Computed values

Experimentally, CoSi2 (Fm-3m) has a volume of 12.87 Å³/atom (diffraction). r2SCAN meta-GGA gives CoSi2 [Pnma] a volume of 12 A^3/atom.
PBE+U predicts that FeNiMg2O4 [Cc, #9] has a volume of 10 A^3/atom.
r2SCAN+rVV10 predicts that AlGaZn2Te4 [I-42m, #121] has a volume of 31 A^3/atom.
When ScP (Fm-3m) is measured, the volume is 18.74 Å³/atom (diffraction). r2SCANh gives scandium monophosphide [F-43m, #216] a volume of 26 A^3/atom.